Simulation summary

Calculations on Cu4PdPtZn6 (I4/mmm) with PET-OMat-S (machine-learned potential) (remark: without LO-TO splitting) yield a top zone-centre optical mode of 210 cm^-1.
With DFT-PBEsol, we obtain for CoGe2 (Cmce) (uniaxial strain ∥ [100]: +2%) a density of states N(E) averaged over approximately EF ± 0.4 eV of 0.449 states/eV per atom, a strain energy of 3.324 meV atom⁻¹ and an applied uniaxial stress (σ > 0 for tension) of 3.868 GPa.
With hybrid DFT (HSE06), we obtain for Cd2Mg2S3Se (Cmm2) an atomic volume of 25 A^3/atom.
With rSCAN, we obtain for fct CoPt (biaxially strained by +3% in the (001) plane) a net magnetization of 1.3 μB per atom. In experiments on unstrained CoPt (P4/mmm), the net moment is 1.2 μB/atom.
Calculations on CoFeSi (Pnma) with CHGNet 0.3.0 (machine-learned potential) yield an atomic volume of 11 A^3/atom.
With PBEsol+DMFT, we obtain for Co4Fe3Sn2 (P-3m1) (cell parameters taken from Fe3Co4Ge2) a maximum long-time d-shell magnetic moment in the paramagnetic phase of 2.430 μB and an instantaneous d-shell moment (maximum over sites) of 2.649 μB.
With DFT (r2SCAN), we obtain for tetragonal O3SnTi (remark: doubtful) an electron effective mass m* of 1.08 m_e.
With DFT (LDA), we obtain for Al3As2B3N4 (P3m1) ((0001) in-plane biaxial strain of -1.5%, no out-of-plane cell relaxation) a density of states N(E) averaged over approximately EF ± 0.4 eV of 0.097 states/eV per atom.
With PET-OMat-S (machine-learned potential), we obtain for FeMoSe4 (P2/c) an atomic volume of 19 A^3/atom.
With hybrid DFT (HSE06), we obtain for AgAl5IrY (C2/m) (uniaxial strain ∥ [010]: +1%) a computed bandgap energy of 0.0 eV.
With DFT (r2SCAN), we obtain for MnFePd2 (I4/mmm) (remark: not the ground state) an atomic volume of 15 A^3/atom.
Calculations on Fe3InPt4 (Pmmm) with hybrid DFT (HSE06) (remark: doubtful: it includes the strain energy of another functional's geometry) yield a formation energy of -0.5 eV per atom.
Calculations on Nb5Te4 (I4/m) (biaxially strained by +1% in the (001) plane) with DFT (r2SCAN) yield a density of states N(E) averaged over approximately EF ± 0.2 eV of 0.551 states/eV per atom, a strain energy of 2.072 meV atom⁻¹ and a mean biaxial stress (tension positive) of 1.652 GPa.
Calculations on HgI (P63mc) (at 0.5 GPa) with r2SCAN+D4 yield an enthalpy difference with respect to the I4/mmm structure of 326.3 meV atom⁻¹.
Calculations on CsHSb (C2/m) with DFT (r2SCAN) yield an electron effective mass m* of 0.52 m_e.
Calculations on paramontroseite O2V (biaxially strained by -2.4% in the (010) plane) with optB88-vdW yield a computed bandgap energy of 0.0 eV. Experiment gives unstrained O2V (phase not stated) a band gap of 0.61 eV (semiconducting phase, from analysis of transport data, electrical measurements).